Simulation summary

| crystal | symmetry | system | measured | functional | remark | result |
|---|---|---|---|---|---|---|
| SnPbS2 | Pm, monoclinic | - | - | CAM-B3LYP | - | calculated smallest direct gap 3.966 eV |
| Ca4Cd4SiGe3 | I4mm, tetragonal | - | - | SevenNet-0 (machine-learned potential) | - | volume 24 Å³/atom |
| PtGe2 | Pnnm, orthorhombic | under biaxial strain of +1% in the (001) plane | - | DFT (PBEsol) | - | density of states within about 0.2 eV of the Fermi level 0.370 states/eV per atom; energy relative to the unstrained cell 2.982 meV/atom; mean in-plane stress, positive in tension 2.753 GPa |
| CdZn3O4 | R3m | - | CdZn3O4 (alloy, P63mc): band gap 2.46 eV (film, near-band-edge luminescence) | PBEsol+U | - | calculated smallest direct gap 0.310 eV |
| V2TaIr | P42/mmc, tetragonal | - | - | HSE06 hybrid DFT | - | density of states within about 0.2 eV of the Fermi level 0.384 states/eV per atom |
| Sr2AsCl | R-3m, rhombohedral | - | - | DFT (PBEsol) | - | mean electron mass 0.43 m_e |
| CdCo2P2 | I4/mmm, tetragonal | under biaxial strain of +1.5% in the (100) plane | - | r2SCAN meta-GGA | - | lattice constant c 8.961 Å; density 7.239 g/cm³; mean distance to the nearest neighbour 2.359 Å; shortest distance from P to its first shell of neighbours 2.218 Å; longest distance from P to its first shell of neighbours 2.255 Å; strain normal to the (100) plane -1.426 % |
| MgCuGa | P-62m, hexagonal | - | - | r2SCAN meta-GGA | - | resistivity from phonons at 300 K (in the basal plane) 15.56 μΩ cm; resistivity from phonons at 300 K (along c) 8.141 μΩ cm; electron-phonon coupling constant λ 0.433; electrons' mean free path at 300 K 10.78 nm |
| RhIr2 | I4/mmm, tetragonal | - | - | vdW-DF2 | - | density of states within about 0.2 eV of the Fermi level 1.273 states/eV per atom; mean Fermi velocity 5.119 10⁵ m/s |
| ordered HgSe0.25Te0.75 | P3m1, trigonal | keeping the Hg4STe3 lattice | - | MACE-MPA-0 (machine-learned potential) | without LO-TO splitting | top optical phonon 152 cm-1 |
| akimotoite (MgSiO3) | - | under +2.25% shear between [11-20] and [0001] | - | DFT (PBEsol) | - | energy relative to the unstrained cell 1.415 meV/atom; shear stress 2.283 GPa |
| ordered W0.5Mo0.5Pt | P4/mmm, tetragonal | - | - | HSE06 hybrid DFT | - | density of states within about 0.2 eV of the Fermi level 0.540 states/eV per atom; mean Fermi velocity 6.258 10⁵ m/s |
| InGa2B2As5 | R3m, rhombohedral | keeping the InGa2B2P5 lattice | - | DFT (PBEsol) | - | calculated band gap 0.0 eV |
| Au2InAlTe4 | I-4, tetragonal | - | - | DFT (PBEsol) | - | bulk modulus 53 GPa |
| In3Al2As3P2 | R3m, rhombohedral | - | - | DFT (PBEsol) | - | lowest optical phonon at the zone centre (negative if imaginary) 33.66 cm⁻¹; mean lattice thermal conductivity at 300 K 14.16 W/(m K); lattice thermal conductivity across the c axis at 300 K 16.68 W/(m K); mean lattice thermal conductivity at 300 K with a single isotope of each element 14.18 W/(m K) |
| LuMn2Ge2 | Fmmm | - | - | r2SCAN-L | - | net moment 0.8 μB/atom |
| Ga3BP3Sb | Amm2, orthorhombic | - | - | MACE-MPA-0 (machine-learned potential) | - | bulk modulus 67 GPa |
| AgTlI2 | I4/mcm | at 2 GPa | AgTlI2 (I4/mcm) at ambient pressure: volume 33.30 Å³/atom (diffraction) | HSE06 hybrid DFT | - | volume 32 Å³/atom |
| KYO2 | P63/mmc, hexagonal | - | - | PBE0 | - | volume 16 Å³/atom |
| spinel CdAl2O4 | Fd-3m | +1.5% shear strain between [110] and [001] | - | evGW0@r2SCAN | - | calculated smallest direct gap 5.109 eV |
| Y3Fe2Zn | P4/mmm, tetragonal | - | - | HSE06 hybrid DFT | - | calculated band gap 0.0 eV |
| Zr3S2SeTe3 | R3, rhombohedral | - | - | optB86b-vdW | doubtful: it includes the strain energy of another functional's geometry | energy of formation -1.2 eV/atom |
| ε-In2S3 | - | under biaxial strain of +0.5% in the (10-10) plane | - | PET-MAD-S 1.6+D3(BJ) (machine-learned potential) | - | energy relative to the unstrained cell 0.412 meV/atom; mean in-plane stress, positive in tension 0.588 GPa |
| NbAl2C2 | R-3m, rhombohedral | - | - | r2SCAN meta-GGA | without LO-TO splitting | top optical phonon 614 cm-1 |
| VZnBr4 | C2/m, monoclinic | keeping the VCdBr4 lattice | - | r2SCAN+rVV10 | - | net moment 0.5 μB/atom |
| LaHfAs2 | R-3m | - | - | r2SCAN meta-GGA | - | volume 24 Å³/atom |
| Ba2CrNbSO5 | I4mm, tetragonal | - | - | LAK | not the ground state | largest spin moment on one atom 2.838 μB |
| Cd2Hg2S3Se | Amm2, orthorhombic | - | - | DFT (PBEsol) | - | volume 26 Å³/atom |
| Ir3Rh | P4/mmm, tetragonal | - | - | r2SCAN meta-GGA | - | density of states within about 0.2 eV of the Fermi level 0.980 states/eV per atom; mean Fermi velocity 5.796 10⁵ m/s; Drude plasma energy (mean over directions) 9.547 eV; Drude plasma energy (in the basal plane) 9.692 eV; Drude plasma energy (along c) 9.249 eV; resistivity times mean free path, ρλ (mean over directions) 4.088 10⁻¹⁶ Ω m² |
| B2 MnPd | Pm-3m, cubic | under biaxial strain of +2% in the (110) plane | unstrained MnPd (Pm-3m): volume 15.63 Å³/atom (diffraction) | HISS | not the ground state | volume 16 Å³/atom |
| Ca2HfTiSb4 | P2/m, monoclinic | - | - | r2SCAN meta-GGA | - | volume 27 Å³/atom |
| YCu4Ag | F-43m | on the lattice of YPd4Ag | - | r2SCAN meta-GGA | - | mean distance to the nearest neighbour 2.778 Å; mean distance from the Cu site to its 6 nearest neighbours 2.646 Å |